DFT results

[DFT (r2SCAN)] PbCO3 [R3m, no. 160]: ρ = 6.74 g/cm^3, energy relative to competing phases = 15 meV atom⁻¹, cohesive energy per atom = 5.27 eV atom⁻¹ [measured: PbCO3 (Pnma): cohesive energy 2358.3 kJ/mol (298.15 K, atomisation enthalpy at 298 K); PbCO3 (cerussite, Pnma): density 6.6 g/cm³ (average for mineral)]
[DFT (r2SCAN)] Cs2LiMn3F12 [R-3m, no. 166]: heat of formation = -3.01 eV atom⁻¹
[DFT (r2SCAN)] NaB2F7 [R-3, no. 148]: calculated minimum vertical gap between the valence and conduction bands = 9.28 eV
[DFT (r2SCAN)] Li2BaPbF6 [Fm-3m]: average volume per atom = 12.1 Å³ per atom
[r2SCAN+U+rVV10] CsMnCl3 [Pm-3m]: ρ = 3.70 g/cm^3, energy relative to competing phases = -18 meV atom⁻¹ [measured: CsMnCl3 (CsMnCl3 I (rhombohedral, 9-layer), R-3m): density 3.48 g/cm³ (immersion)]
[DFT (PBE)] LaPt2Si [Cmcm, no. 63]: magnetization M = 0.00 μB/atom
[r2SCAN+rVV10] CsMgBi [P4/nmm, no. 129]: heat of formation = -0.64 eV atom⁻¹
[DFT (r2SCAN)] KCuWS4 [I-4, no. 82]: heat of formation = -0.86 eV atom⁻¹
[DFT (r2SCAN)] EuOs3Si3 [I4/mmm, no. 139]: magnetization M = 0.93 μB/atom
[DFT (r2SCAN)] Na2SiO3 [Cmc21, no. 36]: heat of formation = -2.56 eV atom⁻¹ [measured: formation enthalpy -1554.9 kJ/mol (298 K)]
[DFT (PBE)] orthorhombic BiMnO3: ρ = 8.30 g/cm^3, cohesive energy per atom = 4.56 eV atom⁻¹ [measured: BiMnO3 (perovskite): density 8.43 g/cm³ (from unit-cell volume)]
[DFT (PBE)] PbMgSiO4 [Cc, no. 9]: average volume per atom = 15.1 Å³ per atom
[DFT (r2SCAN)] Cd3MnS4 [P-43m, no. 215]: maximum local moment m_max = 4.23 Bohr magnetons, magnetization = 0.00 T, energy advantage of parallel spin alignment over the best alternative arrangement = -8 meV per magnetic atom
[DFT (PBE)] TaNbNi2B2 [Pmc21, no. 26]: ρ = 10.32 g/cm^3, energy relative to competing phases = -5 meV atom⁻¹, cohesive energy per atom = 6.80 eV atom⁻¹, N(E_F) = 0.13 per eV per atom
[r2SCAN+rVV10] SrB2O4 [Aea2]: heat of formation = -2.95 eV atom⁻¹
[DFT (r2SCAN)] La2Fe2O3Te2 [I4/mmm, no. 139]: ρ = 6.58 g/cm^3, cohesive energy per atom = 5.46 eV atom⁻¹
[r2SCAN+U+rVV10] Fe2RuO3Cl4 [Immm, no. 71]: magnetization M = 0.00 μB/atom
[DFT (r2SCAN)] Mn8Ni6Si3 [Pm-3m, no. 221]: maximum local moment m_max = 3.51 Bohr magnetons, magnetization = 0.00 T, absolute value of the spin polarization at E_F = 0.0 %, energy advantage of parallel spin alignment over the best alternative arrangement = -75 meV per magnetic atom
[HSE06 with spin-orbit coupling] CsKAgSb [Ama2, no. 40]: HSE06 direct–fundamental gap difference including SOC = 0.09 eV, SOC-induced band gap narrowing (HSE06) = 0.06 eV
[r2SCAN+rVV10] RbTlSbF5 [Cm, no. 8]: calculated energy gap = 3.84 eV
[r2SCAN+rVV10] LiAgAl2S4 [P21, no. 4]: heat of formation = -1.18 eV atom⁻¹
[DFT (r2SCAN)] TaVGeC [P63mc, no. 186]: ρ = 10.12 g/cm^3, energy relative to competing phases = 22 meV atom⁻¹, cohesive energy per atom = 6.55 eV atom⁻¹, N(E_F) = 0.38 per eV per atom
[the RPA on the volume (on PBEsol's orbitals)] KLaTe2 [R-3m, no. 166]: V_RPA = 38.34 Å³ per atom [measured: volume 38.36 Å³/atom (diffraction)]
[DFT (r2SCAN)] YSn [Pnma, no. 62]: ρ = 6.26 g/cm^3, energy relative to competing phases = 13 meV atom⁻¹, cohesive energy per atom = 4.53 eV atom⁻¹, N(E_F) = 0.44 per eV per atom